## LiYbW2O8 (P2/c, #13)
r2SCAN results
a: 4.964 Å
cell length b: 5.864 Å
cell parameter along the c axis: 10.838 Å
unit-cell angle β: 114.73 °

## olivine LiMnPO4
B3LYP results
average volume per atom: 11.0 Å³ per atom
expt.: volume = 10.81 Å³/atom (diffraction)

## rhombohedral Sb (R-3m)
revPBE results
average volume per atom: 32.9 Å³ per atom
expt.: volume = 30.21 Å³/atom (299 K, diffraction)

## cotunnite-type PbBr2
LDA results
formation energy per atom: -0.88 eV atom⁻¹
expt.: formation enthalpy = -66 kcal/mol (298 K)

## zinc-blende HgSe
r2SCANh results
a: 6.164 Å
expt.: a = 6.085 Å (tiemannite, synthetic, X-ray diffraction)

## 1T-NiTe2 (P-3m1)
r2SCAN results
average volume per atom: 23.4 Å³ per atom
expt.: volume = 22.94 Å³/atom (diffraction)

## monoclinic KClO3
B3LYP results
formation energy per atom: -0.67 eV atom⁻¹
expt.: formation enthalpy = -397.7 kJ/mol (298.15 K, National Bureau of Standards evaluation of thermochemical measurements)

## AuGa2 (Fm-3m, #225)
r2SCAN+D3 results
C33: 114 GPa
C44: 24.8 GPa
C66: 24.8 GPa

## ScF3 (Pm-3m, #221)
BEEF-vdW results
formation energy per atom: -4.10 eV atom⁻¹
expt.: formation enthalpy = -1629.2 kJ/mol, or -4.2214 eV/atom (298 K)

## cubic SrF2 (Fm-3m), on the r2SCAN structure
G0W0@r2SCAN results
theoretical bandgap: 10.98 eV

## HgCr2S4 (Fd-3m)
r2SCANh results
theoretical lowest direct bandgap: 1.13 eV
expt.: optical gap = 1.4 eV (optical absorption edge)

## hcp Gd
r2SCAN0 results
magnetic moment: 0.01 μ_B/atom
expt.: saturation moment per atom = 7.63 μB (hcp)